Calculated properties

## B2 Ni5 Zr1(010) slab (space group Immm), film 15.2 angstroms in thickness
r²SCAN results
workfunction: 4.09 eV

## IrPt (space group P4/nmm)
vdW-DF results
calculated energy gap: 0.00 eV

## Ge3 Si2 Sn2 (space group Cm), tin-site indium (site 2 of 4), 1 in every 12 substituted
HSE results
calculated HOMO-LUMO gap: 0.000 eV

## Al3 As1 In1 Sb3 (space group Amm2), neutral arsenic antisite on the indium site, 32-atom simulation cell, with respect to the elemental phases
GGA-PBEsol results
formation energy: 1.42 eV

## Zr3TiN4H4 (space group I4mm)
GGA-PBEsol results
remark: doubtful: the cell and its end members may not have kept one structure
mixing energy relative to ZrNH and TiNH in the P4/nmm structure: 14.15 meV per atom

## Nb2 O11 Sr1 V2 (space group Cm)
HISS results
calculated maximum gap around the Fermi energy: 4.458 eV
calculated HOMO-LUMO gap: 4.458 eV
expt.: band gap = 2.01 eV (powder, UV-vis diffuse reflectance)

## Ge4 Pt2 Ta3 Zr1 (space group Cm)
HSE results
remark: doubtful: the cell and its end members may not have kept one structure
mixing energy relative to Zr₂PtGe₂ and Ta₂PtGe₂ in the C2/m structure: 13.82 meV per atom

## In6Ga2PtO8 (space group Fm-3m)
SevenNet-l3i5 (machine-learned potential) results
longitudinal wave velocity of the polycrystalline aggregate: 4.703 km/s
transverse acoustic velocity vT in polycrystalline form: 2.169 km/s
ΘD (elastic): 292.2 K

## magnesium orthogermanate(010) slab (space group Pbam), film 13.5 angstroms in thickness
HSE results
surface energy σ: 1.34 J m-2

## In2 Sn2 Sr3 (space group Immm)
r²SCAN results
average DOS within approximately ±0.4 eV of the Fermi level: 0.307 states/eV per atom

## Cl1 Cs3 F2(101̄0) slab (space group P3̄m1), film 11.4 angstroms in thickness
r²SCAN results
surface energy σ: 0.35 J m-2

## Ag1 Rh1 Sr4 (space group C2/c)
GGA-PBEsol results
formation energy: -0.19 eV atom⁻¹

## Ba3 Ni1 O4 (space group R3̄c)
DD-r²SCANH results
calculated maximum gap around the Fermi energy: 4.109 eV
calculated HOMO-LUMO gap: 4.109 eV
largest single-site spin moment (m_max): 1.573 μ_B

## beta-lithium orthotantalate, tantalum-site rhenium, 1 in every 4 substituted
GGA-PBEsol results
energy of substitution: 5.76 eV

## Pt1 Rh2 Ru1 (space group P4mm)
TM results
remark: doubtful: it includes the strain energy of another functional's geometry
formation energy: 0.00 eV atom⁻¹

## Ag2 Mn1 S4 Si1 (space group I4̄2m)
GGA-PBEsol results
formation energy: -0.42 eV atom⁻¹